Computed values

According to GGA-PBEsol, ZnO (-1.2% biaxial strain in the (10-10) plane) has a volume of 11.7 Å³ per atom. Experimentally, unstrained ZnO (P63mc) has a volume of 11.90 Å³/atom (298 K, diffraction).

According to GGA-PBEsol, MoBa$_3$O$_6$ (C2/m) (+1.5% biaxial strain in the (001) plane) has a volume of 16.7 Å³ per atom.

At the r²SCAN+D3(BJ) level, CdCaSr (P4/nmm) shows a volume of 36.7 Å³ per atom.

According to r²SCAN, Ca4TeSe3 (R-3m) has a volume of 27.6 Å³ per atom.

According to HISS, Sc2Si3Ge (R-3m) has a calculated band gap of 0.00 eV.

According to PET-MAD-S 1.6 (machine-learned potential), Lu$_2$Se$_3$ (R-3c) has a lowest optical phonon at the zone centre (negative if imaginary) of 58.61 cm⁻¹, a mean lattice thermal conductivity at 300 K of 3.417 W/(m K), a lattice thermal conductivity across the c axis at 300 K of 3.056 W/(m K), a lattice thermal conductivity along the c axis at 300 K of 4.139 W/(m K) and a mean lattice thermal conductivity at 300 K with a single isotope of each element of 3.445 W/(m K).

According to r²SCAN, MgGa2HfO6 (R3) (-2.4% uniaxial strain along [11-20]) has a lowest optical phonon at the zone centre (negative if imaginary) of 141.9 cm⁻¹, a mean electronic relative permittivity of 3.924 and a long-wavelength refractive index (mean over directions) of 1.981.

According to DFT-LDA, SnAg$_2$Au (I-4m2) has a volume of 17.7 Å³ per atom.

At the GGA-PBEsol level, AlEr$_2$La (P4/mmm) shows a volume of 27.9 Å³ per atom.

At the HSE level, BaCdF4 (Cmc21) (on the lattice of BaMgF4) shows a calculated band gap of 6.42 eV.

At the GGA-PBEsol level, W2ZrTiN4 (P3m1) shows a bulk modulus of 322 GPa.

At the GGA-PBEsol level, δ-AuSn (P63/mmc) (+0.5% uniaxial strain along [11-20]) (remark: doubtful: the k-mesh, or the interpolation on it, may be too coarse; without LO-TO splitting) shows a highest zone-center phonon of 162 cm⁻¹.